First-principles data

PBEsol run on ordered Sn₀.₅Ge₀.₂₅Si₀.₂₅ (Fmm2, orthorhombic) finished: calculated energy band gap = 0.00 eV
PET-OMat-S+D3(BJ) (machine-learned potential) run on Al₃Ga₄InN₈ (R3̄m, rhombohedral) finished: polycrystalline shear modulus in the Voigt-Reuss-Hill approximation = 142.2 GPa, isotropic Young's modulus in the Voigt–Reuss–Hill (VRH) scheme = 351.6 GPa, single-crystal elastic constant C11 = 451.1 GPa, single-crystal elastic constant C12 = 123.7 GPa, single-crystal elastic constant C13 = 91.19 GPa, single-crystal elastic constant C33 = 488.9 GPa
LDA run on Ge₃Mo₂Nb₂Si₅ (Amm2, orthorhombic), neutral Si monovacancy (VSi) (next to 1 Ge, 3 Mo, 2 Nb and 4 Si), supercell of 36 atoms finished: density of states N(E) averaged over approximately E_F ± 0.4 eV = 0.417 states/eV per atom
PBE+D3(BJ) run on In4AlGa3S3Se5 (Pm) finished: mean interatomic distance between gallium and its 4 nearest neighbouring atoms = 2.493 Å, mean interatomic distance between aluminum and its 4 nearest neighbouring atoms = 2.459 Å
PBEsol run on AlGa₃In₄N₈ (P4̄, tetragonal) finished: cell length a = 4.729 Å, c-axis lattice parameter = 9.416 Å
r²SCAN+D3(BJ) run on δ-gallium monoselenide (P6₃mc, hexagonal), isolated sheet, thickness 1 layer finished: cleaving energy = 0.26 J m⁻²
MACE-MPA-0 (machine-learned potential) run on CaF2-type cobalt disilicide, substitutional Ni on the Co site (NiCo), 1/8 substitution finished: substitution energy E_sub = 0.15 eV
PBEsol+D3 run on ZnO (F-43m), (110) surface, 4.8 Å film finished: surface energy σ = 1.63 J m⁻²
LAK run on ditantalum pentoxide (Ta₂O₅) (Cmmm, orthorhombic), (010) surface plane, 13.0 Å slab finished: calculated energy band gap = 1.56 eV [experiment: bulk Ta2O5 (phase not stated): band gap = 4.0 eV]
r²SCAN+D3(BJ) run on ordered In₀.₅Ga₀.₅Se (P3m1, trigonal), isolated sheet, thickness 1 layer (remark: doubtful) finished: VBM depth below vacuum = 6.12 eV
PBE run on B2 MgAg (Pm-3m), In substituting for Mg, 1 in 16 finished: substitution energy E_sub = 0.32 eV
PBE run on Ti (Fm-3m), (001) surface, 4.1 Å film finished: WF = 4.03 eV [experiment: Ti (P63/mmc): work function = 4.33 eV (approximate)]
PBEsol run on Mg₆SeTe₅ (P3̄m1, trigonal), (101̄0) surface plane, 3.6 Å slab finished: surface energy σ = 0.52 J m⁻²
PBE run on MoN₂SiTa₂ (Amm2, orthorhombic) finished: volume = 13.4 Å³ per atom
SCAN run on beta-trisilicon tetranitride, (0001) surface plane, 7.3 Å slab finished: calculated direct band gap = 2.285 eV [experiment: bulk Si3N4 (cubic spinel, Fd-3m): band gap = 4.8 eV (powder, soft X-ray absorption and emission spectroscopy)]
PBEsol run on CuNb (P6₃/mmc, hexagonal), (112̄0) surface plane, 6.0 Å slab finished: average nearest-neighbor distance = 2.417 Å, z_max − z_min of the slab's atomic positions = 3.984 Å, shortest interatomic distance = 2.331 Å